* HfSiSe (space group I4/mmm): r²SCAN+rVV10 magnetic moment 0.00 μB/atom
* monoclinic Mg₅Zn₂₁Ga₂Se₂₈ (space group Cm): r²SCANh volume 23.5 Å³/atom
* rhombohedral Zr₂₆Pd₂₁Cu₅Sn₂₆ (space group R3): DFT (r2SCAN) volume 21.1 Å³/atom
* tetragonal Sc₄RuPd₃ (space group P4/mmm): DFT (r2SCAN) shear modulus 49 GPa, Young's modulus 130 GPa
* Nd2MgGeO6 (space group P21/c), (010) surface, against: GaAs: band alignment (HSE06, as a correction to r²SCAN) (remark: 4f levels left out) barrier for electrons from GaAs by HSE06 2.83 eV, barrier for holes from GaAs by HSE06 2.41 eV, limiting barrier from GaAs by HSE06 at the most stable face 2.41 eV
* Li3Ag2AuGa6O12 (space group P-31m), (2-1-12) surface: DFT (r2SCAN) surface energy 0.87 J/m2
* CaMoS4 (space group C2/m): vdW-DF3-opt2 formation energy -0.98 eV/atom
* SiAsS (space group Pnna): HSE06+D3 theoretical band gap 2.82 eV
* KBa6TiRu4O18 (space group P-3m1), face: (0 0 1): r²SCAN+rVV10, with faces that a learned potential relaxed and DFT didn't formation energy of a 5 nm particle, from slabs that a learned potential relaxed and DFT didn't -2.259 eV per atom
* hexagonal KCu₃Rh₆O₁₂ (space group P-62m): DFT (r2SCAN) shear modulus 34 GPa, Young's modulus 89 GPa
* monoclinic PaOI₃ (space group C2/m): r²SCAN+rVV10 magnetic moment 0.00 μB/atom
* K4Be3O5 (space group C2/c): DFT (r2SCAN) shear modulus 28 GPa, Young's modulus 70 GPa
* trigonal Li₃LaAs₂ (space group P-3m1): DFT (r2SCAN) density 4.45 g/cm³, energy above competing phases -19 meV/atom, cohesive energy 3.58 eV/atom
* monoclinic InH₂F₅(001) slab (space group P2₁/m): r²SCAN+rVV10 semilocal ionisation energy 10.63 eV, semilocal electron affinity 4.80 eV
* tetragonal Al₈Ge(301) slab (space group I4/mmm): DFT (r2SCAN) work function 4.14 eV
* tetragonal Sr₃AlHO₄ (space group I4/mcm): an estimate of Ce³⁺'s light (r²SCAN+U ΔSCF and a learned potential's force constants) estimated Stokes shift of Ce³⁺ 0.16 eV, estimated width of each of Ce³⁺'s two emission bands at 300 K 183 meV